At the r2SCAN+D3(BJ)-ATM level, tetragonal BaO₂ [I4/mmm, no. 139] ([001] axis strained uniaxially by -0.75%) shows a V/N of 16 Å³/atom. Experiment gives unstrained BaO2 (I4/mmm) a volume of 16.52 Å³/atom (diffraction).
At the LDA level, GeSn₅C₂ [P3m1, no. 156] shows a V/N of 21 Å³/atom.
According to PBEsol, SrBaFr₂F₆ [Fm3̄m, no. 225] has a V/N of 23 Å³/atom.
According to PBEsol, SnHgK₂Se₄ [I4̄2m, no. 121] (-3% (001) biaxial strain) has a V/N of 26 Å³/atom. In experiments on unstrained SnHgK2Se4 (I-42m), the volume is 28.27 Å³/atom (diffraction).
At the TM level, AlCu [P6/mmm] (-1.2% uniaxial strain along [1-100]) shows a V/N of 15 Å³/atom. As measured, unstrained AlCu (C2/m) has a volume of 14.03 Å³/atom (diffraction).
According to PBEsol, Pd₂GeSi [P4mm, no. 99] has a V/N of 15 Å³/atom.
At the r2SCAN+SOC level, Bi₅In₂Ga₃ [I4̄m2, no. 119] shows a V/N of 35 Å³/atom.
At the PBEsol+D3 level, MgCd3SeTe3 [Amm2] shows a V/N of 32 Å³/atom.
According to PBEsol, AlGaScN₃ [I4mm, no. 107] has a V/N of 10 Å³/atom.
At the r2SCANh level, Ga₅P₂As₂Sb [R3m, no. 160] (under 1.5 GPa pressure) shows a V/N of 22 Å³/atom.
At the HSE06 level, Na2SrSnTe4 [I-42m] shows a V/N of 32 Å³/atom.
At the r2SCAN+SOC level, Ta3Ru [Immm] shows a V/N of 17 Å³/atom.
According to r2SCAN, CdO [Fm3̄m, no. 225] ([001] axis strained uniaxially by -2.4%) has a V/N of 13 Å³/atom. In experiments on unstrained CdO (Fm-3m), the volume is 12.95 Å³/atom (diffraction).
According to rVV10, SnW₂S₃Se₃ [Cm, no. 8] has a V/N of 22 Å³/atom.
At the LDA level, In₅As₄Sb [I4̄, no. 82] shows a V/N of 29 Å³/atom.
According to CHGNet 0.3.0 (machine-learned potential), SnCa₃Se₄ [P4/mmm, no. 123] (-2.4% (001) biaxial strain) has a V/N of 26 Å³/atom.